GeSi5 [#119] (-1% (110) biaxial strain) was studied in GFN1-xTB (tight binding), where its volume equals 22.1 Å^3/atom. TiRuIr2O8 [#47] (+2% (001) biaxial strain) was studied in DFT (PBE), where its mean density of states in a window of roughly ±0.4 eV centred on E_F equals 0.539 states/eV per atom, its elastic strain energy equals 15.68 meV per atom and its direction-averaged in-plane stress σ_ip (positive for tension) equals 11.24 GPa. AlBNP [#156] (external pressure of 5 GPa) was studied in PET-OMAD-S+D3(BJ) (machine-learned potential) (remark: without LO-TO splitting), where its highest Γ-point phonon frequency equals 874 cm-1. Within DFT (PBE), Al3Ni [Pm-3m] is found to have an a-axis length of 3.845 Å, a crystallographic density D_x of 4.080 g/cm3 and an average distance from each atom to its closest neighbor of 2.719 Å. Measurements on Al3Ni (Pnma) find a density of 4 g/cm³. HfGeO4 [Cmmm] was studied in DFT-LDA, where its longest O bond length in the first coordination shell equals 2.072 Å. ZnGeN2 [#156] was studied in DFT (PBE), where its total energy with respect to the R3m structure equals 11.75 meV per atom. Within DFT (PBEsol), FeB [Pnma] (-2.4% uniaxial strain along [010]) is found to have an a-axis length of 5.390 Å, a b of 2.870 Å, a length of lattice vector c of 3.977 Å, a crystallographic density D_x of 7.195 g/cm3, an average distance from each atom to its closest neighbor of 1.938 Å and a shortest center-to-vertex distance in the B coordination polyhedron of 1.772 Å. In the lab, FeB (Pnma) shows a = 5.501, b = 2.948, c = 4.06 Å (powder X-ray diffraction, on the paper's own axes). In the lab, unstrained FeB (Pnma) shows a density of 6.75 g/cm³. Ca2PH [#156] was studied in PET-OMat-S (machine-learned potential), where its Hill-averaged shear modulus G_H equals 8.52 GPa, its Young's modulus (Voigt–Reuss–Hill average) equals 23.14 GPa, its single-crystal elastic constant C11 equals 58.25 GPa, its single-crystal elastic constant C12 equals 28.95 GPa, its single-crystal elastic constant C13 equals 12.50 GPa and its single-crystal elastic constant C33 equals 35.11 GPa. TiAlI6 [#146] was studied in B3LYP, where its calculated band gap equals 0.78 eV. Within r2SCAN meta-GGA, SrSnO3 [#74] (external pressure of 2.5 GPa) is found to have a volume of 13.1 Å^3/atom. Experiment gives SrSnO3 (Pnma) at ambient pressure a volume of 13.07 Å³/atom (diffraction). hexagonal diamond Si (+1.2% (0001) biaxial strain) was studied in SevenNet-0 (machine-learned potential), where its elastic strain energy equals 3.303 meV per atom and its direction-averaged in-plane stress σ_ip (positive for tension) equals 2.102 GPa. Within rVV10, CrPtS4 [P2/m] (+1% biaxial strain in the (100) plane) is found to have a volume of 18.5 Å^3/atom. BiRuFe2O6 [R3] was studied in PET-OMat-S (machine-learned potential), where its volume equals 12.0 Å^3/atom. MgCdZn2Se4 [Pm] was studied in DFT (PBEsol), where its crystallographic density D_x equals 4.897 g/cm3, its average distance from each atom to its closest neighbor equals 2.481 Å, its a-axis length equals 6.700 Å, its b equals 4.101 Å, its length of lattice vector c equals 7.199 Å and its conventional-cell β equals 90.12 degrees. FeCoNi2 [#47] was studied in revPBE, where its mean density of states in a window of roughly ±0.2 eV centred on E_F equals 0.805 states/eV per atom, its average band velocity magnitude at E_F equals 3.092 10⁵ m/s, its near-E_F spin polarization equals -61.97 % and its maximum spin magnetic moment on a single atom equals 2.675 μ_B. Sb3Al3PAs5 [#156] was studied in DFT (PBE), where its crystallographic density D_x equals 4.083 g/cm3, its average distance from each atom to its closest neighbor equals 2.537 Å, its a-axis length equals 4.004 Å, its length of lattice vector c equals 24.95 Å and its mean distance d_avg of the 4 nearest atoms from the Sb site equals 2.930 Å.